Calculated properties

When a two-dimensional structure of SnSb2Te4 [R-3m] (1 layer) is calculated with HSEsol, the calculated band gap is 0.80 eV. When a (110)-oriented surface of B3 aluminum phosphide (5.8 Å film) is calculated with GGA-PBEsol, the calculated band gap is 0.33 eV. In the lab, bulk AlP (F-43m) shows a band gap of 2.5 eV (300 K). When a (11-20)-oriented surface of TiCuO2 [R-3m] (7.3 Å film) is calculated with GGA-PBE, the calculated band gap is 0.00 eV. When a two-dimensional structure of Ga2TeSe is calculated with HSEsol, the calculated band gap is 1.94 eV. We ran GGA-PBEsol on FePtNi [P1] and found that its calculated band gap is 0.00 eV. We ran HSE on a (010)-oriented surface of Sb4SeTe5 [C2/m] (8.5 Å film) and found that its calculated band gap is 1.09 eV. We ran GW (G₀W₀@PBE) on AlIn3P4 [Amm2] and found that its calculated band gap is 1.76 eV. As measured, AlIn3P4 (alloy, P63mc) has a band gap of 2.05 eV (nanostructure, 300 K, cathodoluminescence). When Cd2MgTe3 [P3m1] is calculated with GGA-PBE, the calculated band gap is 0.99 eV. We ran r²SCAN on PbSnBa2S4 [P2_1] and found that its calculated band gap is 1.83 eV. When Bi3SbSeTe5 [Cm] is calculated with DFT-LDA, the calculated band gap is 0.22 eV. We ran r²SCAN on InBiI2Br4 [P1] and found that its calculated band gap is 2.26 eV. We ran rSCAN on Zn3STe2 [P3m1] and found that its calculated band gap is 0.82 eV.